Calculated properties

WC gives the (0001) surface of ZrCu3 (P63/mmc) (10.4 Å film) a vacuum work function of 4.25 eV. LDA predicts that the (311) surface plane of Cu3Au-type TiPt3 (7.1 Å slab) has a vacuum work function of 5.25 eV. When TiPt3 (Pm-3m) is measured, the work function is 5.02 eV (single crystal, (111) face, ultraviolet photoelectron spectroscopy). HSE06 gives the (010) surface plane of Sc3Hf2NbN6 (#12) (9.4 Å slab) a vacuum work function of 2.77 eV. r²SCAN+SOC predicts that the (100) surface plane of ordered Ta0.5Nb0.5Mo (#35) (9.5 Å slab) has a vacuum work function of 3.71 eV. PBEsol predicts that the (110) surface plane of Mg4RhNi (#123) (11.0 Å slab) has a vacuum work function of 4.04 eV. r2SCAN gives the (111) surface plane of Co8N (#225) (4.1 Å slab) (remark: doubtful) a vacuum work function of 5.12 eV. PBEsol gives the (110) surface of Ru2Ir3Zn (P4/mmm) (11.5 Å film) a vacuum work function of 5.25 eV. r2SCAN predicts that the (101) surface of Ag3Cu2 (P4/mmm) (11.1 Å film) has a vacuum work function of 4.23 eV. AM05 gives the (11-20) surface plane of ScVO3 (#148) (10.3 Å slab) a vacuum work function of 3.44 eV. LDA predicts that the (110) surface plane of Co4AgAl5 (#123) (4.0 Å slab) has a vacuum work function of 4.86 eV. HSE06 predicts that the (010) surface of Au6Ag5Ge (C2/m) (13.0 Å film) has a vacuum work function of 4.49 eV. r2SCAN predicts that the (001) surface plane of V2Au (#12) (5.9 Å slab) has a vacuum work function of 4.66 eV. HSE06 gives the (11-20) surface plane of Hf2ZrVN4 (#160) (4.7 Å slab) a vacuum work function of 3.15 eV. PBEsol predicts that the (100) surface of TaNiP (Pnma) (6.0 Å film) has a vacuum work function of 4.99 eV. r2SCAN gives a neutral vacancy on the Se sublattice (site 2 of 3) in a sheet of ordered HfS0.5Se1.5 (periodic cell with 36 atoms) a vacuum work function of 4.74 eV. r2SCAN predicts that the (100) surface plane of ordered Ta0.5Nb0.5W3 (#44) (7.9 Å slab) has a vacuum work function of 4.16 eV. PBEsol predicts that the (0001) surface of IrPd3As8 (R-3) (10.4 Å film) has a vacuum work function of 4.79 eV. PBEsol gives the (110) surface plane of MnCo2Al3 (#123) (6.0 Å slab) a vacuum work function of 4.86 eV. LDA predicts that a sheet of Cu2VS4 (P-42m) (2 layers) has a vacuum work function of 5.97 eV. PBEsol gives a (100) thin film of RuRh4Pt4 (thickness ≈ 8 Å, indices referred to the ordered cell, Pd substituted for the outermost Pt) a vacuum work function of 4.73 eV. HISS predicts that a (100) thin film of FeCo2Pt (about 7 Å thick, with manganese in place of the outermost iron) has a vacuum work function of 4.21 eV. PBEsol predicts that the (001) surface plane of ordered LaP0.2Sb0.8 (#139) (15.9 Å slab) has a vacuum work function of 3.85 eV. HSE06+D3(BJ) predicts that a 2D form of Nb3Se2 (#139) (2 monolayers) (remark: doubtful) has a vacuum work function of 3.98 eV. HSE06 gives the (101) surface plane of Ti4TaRu5 (#123) (12.0 Å slab) a vacuum work function of 3.66 eV.